Task: estimate the LDA result for MgZnSSe in R3m.
Answer: mean atomic volume 22.3 A^3/atom

Task: estimate the MACE-MPA-0 (machine-learned potential) result for orthorhombic CaAg2 in Imma, No. 74.
Answer: mean atomic volume 24.0 A^3/atom
In experiments on it, the volume is 23.05 Å³/atom (diffraction).

Task: estimate the r2SCAN result for orthorhombic ZrV2O in Cmmm, No. 65 (remark: doubtful).
Answer: mean atomic volume 13.4 A^3/atom

Task: estimate the r²SCAN+rVV10 result for rhombohedral Ga2SeTe2 in R-3m, No. 166 (remark: doubtful: it relaxed to a cell whose proportions differ from the given one's by over 8%).
Answer: mean atomic volume 25.5 A^3/atom

Q: What does MS0 give for cubic Al4N3P in P-43m, No. 215?
A: The mean atomic volume is 12.6 A^3/atom.

Q: What does r2SCAN give for tetragonal NiAuSn in I4/mmm, No. 139 (ε_[100] = -0.75%, uniaxial)?
A: The mean atomic volume is 17.2 A^3/atom.

Q: What does PBEsol give for hexagonal FeNiP in P-62m, No. 189?
A: The mean atomic volume is 10.5 A^3/atom.

Q: What does HSE06 give for orthorhombic Cs2PdF3Cl in Amm2, No. 38?
A: The mean atomic volume is 27.4 A^3/atom.

Q: What does HSE06 give for triclinic WV4 in P-1, No. 2?
A: The mean atomic volume is 13.6 A^3/atom.

Task: estimate the PBEsol result for rhombohedral AuInS2 in R-3m, No. 166 (ε_[0001] = +1%, uniaxial).
Answer: mean atomic volume 23.4 A^3/atom

Q: What does HISS+SOC give for Pt4Si3Ge in Pm?
A: The mean atomic volume is 15.0 A^3/atom.

Task: estimate the PET-OMAD-S (machine-learned potential) result for half-Heusler TiPtGe in F-43m.
Answer: mean atomic volume 17.3 A^3/atom

Q: What does LDA give for L12 TiCo3?
A: The mean atomic volume is 10.9 A^3/atom.
When it is measured, the volume is 11.80 Å³/atom (diffraction).

Q: What does PBEsol give for orthorhombic ordered In0.25Ga0.25Al0.5N in Amm2, No. 38 (-1% (001) biaxial strain)?
A: The mean atomic volume is 11.8 A^3/atom.

Task: estimate the HSE06 result for orthorhombic VRuRhPt in Pmmm, No. 47.
Answer: mean atomic volume 13.5 A^3/atom

Q: What does N12 give for monoclinic LaYRh2 in Pm, No. 6?
A: The mean atomic volume is 21.8 A^3/atom.

Q: What does MACE-MPA-0 (machine-learned potential) give for rhombohedral NiB4 in R-3m, No. 166 (-1% (0001) biaxial strain)?
A: The mean atomic volume is 7.3 A^3/atom.

Q: What does r2SCAN give for ZrNbCO in P4/mmm?
A: The mean atomic volume is 11.7 A^3/atom.

Q: What does r²SCAN+SOC give for trigonal Zn2LaAs2 in P-3m1, No. 164?
A: The mean atomic volume is 22.0 A^3/atom.

Task: estimate the LDA result for tetragonal CaCu2SiTe4 in I-42m, No. 121.
Answer: mean atomic volume 28.4 A^3/atom

Q: What does SCAN give for tetragonal Y2Ga in I4/mmm, No. 139?
A: The mean atomic volume is 26.3 A^3/atom.

Task: estimate the HSE06 result for monoclinic ScCuSnS3 in P21/m, No. 11.
Answer: mean atomic volume 20.0 A^3/atom

Q: What does r2SCAN give for trigonal ordered In0.5Al1.5NAs in P3m1, No. 156?
A: The mean atomic volume is 17.4 A^3/atom.

Task: estimate the r2SCAN result for cubic AgCo4Sn in F-43m, No. 216 (remark: doubtful).
Answer: mean atomic volume 13.7 A^3/atom